Computed values

DFT-HSE06 predicts that cubic CdO2 has a calculated lowest direct band-gap energy E_dir of 3.200 eV.
DFT-PBEsol gives TiW2Pt (Ama2) an enthalpy of formation of -0.3 eV atom⁻¹.
vdW-DF3-opt2 gives cubic ReHf (Pm-3m, cubic) a bulk modulus of 217 GPa.
DFT-r2SCAN predicts that triclinic Ga4Pb3CaO10 (P1, triclinic) has a lowest zone-center optical phonon frequency (negative if imaginary) of 43.14 cm⁻¹.
DFT-r2SCAN gives Mg3STe2 (Imm2) a lowest zone-center optical phonon frequency (negative if imaginary) of 56.84 cm⁻¹.
HISS predicts that orthorhombic TaMo2TiSi4 (Pmm2, orthorhombic) has an atomic volume of 15 Å3/atom.
DFT-PBEsol predicts that tetragonal SnZnSb2 (I-42d, tetragonal) has an atomic volume of 31 Å3/atom.
DFT-HSE06 predicts that monoclinic BiTl2Ag3O6 (C2/m, monoclinic) has an atomic volume of 17 Å3/atom.
PET-OMAD-S+D3(BJ) (machine-learned potential) predicts that MgHg6Se5Te2 (R3m) (-1.6% biaxial strain in the (0001) plane) has a strain-induced change in total energy of 3.397 meV/atom and an average in-plane normal stress (+ tensile, − compressive) of -1.181 GPa.
PET-OMat-S+D3(BJ) (machine-learned potential) gives cubic Mg3BeS4 (P-43m, cubic) a bulk modulus of 68 GPa.
PET-OMat-S+D3(BJ) (machine-learned potential) predicts that monoclinic Sn2ZrHfS8 (Cm, monoclinic) has an isotropic shear modulus μ (Hill approximation) of 23.23 GPa, a Hill-averaged Young's modulus of 58.09 GPa, a highest zone-center phonon frequency of the computed cell of 355.9 cm⁻¹, a formation energy referenced to the P3m1 phases of ZrSnS4 and HfSnS4 of 0.424 meV/atom and a ν_VRH of 0.251.
In the lab, Ca2AlNbO6 (P21/c) shows a static permittivity of 27 (ceramic, at 7.02 GHz). DFT-PBEsol gives Ca2AlNbO6 (I4/m) a static dielectric constant ε_0 of 31.
DFT-PBEsol predicts that tetragonal Ga4P2AsSb (P-4m2, tetragonal) has an electron effective mass of 0.05 m₀.
Experimentally, BN (P63/mmc) has a volume of 9.04 Å³/atom (diffraction). DFT (LDA) gives hexagonal BN an atomic volume of 9 Å3/atom.
DFT-PBEsol predicts that A15 V3Sb (Pm-3n) has an enthalpy of formation of -0.3 eV atom⁻¹.
PET-OMat-S (machine-learned potential) gives tetragonal IrCoLaGe2 (I-4m2, tetragonal) a lowest zone-center optical phonon frequency (negative if imaginary) of 105.3 cm⁻¹.